Calculated properties

Crystal	Symmetry	System	Method	Remark	Result	experiment
Co2Fe3Sn3	Pmmm	-	DFT-r2SCAN	-	density of states within about 0.2 eV of the Fermi energy 0.686 states/eV per atom; DOS spin polarization near EF -51.64 %; largest on-site spin moment 2.966 Bohr magnetons	-
H2FeO2	P-3m1	-	rev-vdW-DF2	-	c44 30.70 GPa; largest on-site spin moment 3.602 Bohr magnetons; polycrystalline Poisson's ratio ν (Hill average) 0.272	ordered moment = 3.5 μB (for Fe, 10 K, neutron powder diffraction)
monoclinic AlAgCu4	C2/m	-	MVS	-	density of states within about 0.2 eV of the Fermi energy 0.281 states/eV per atom	-
monoclinic ordered Ge1.5Si0.5C	Cm	-	DFT-r2SCAN	-	density of states within about 0.2 eV of the Fermi energy 0.059 states/eV per atom	-
AuGa4Sb	R-3m	-	DFT-HSE06	-	calculated bandgap energy 0.00 eV	-
CsAgO	I4/mmm	-	AM05	-	calculated bandgap energy 1.43 eV	-
rhombohedral CuK4RbAs2	R-3m	-	AM05	doubtful: it includes the strain energy of another functional's geometry	ΔEf -0.34 eV/atom	-
B3 BeTe	-	+2.25% [110]/[001] shear strain	HSE06+BSE	-	n_BSE(589 nm) 3.017	unstrained BeTe (F-43m): refractive index = 2.65 (at 589 nm)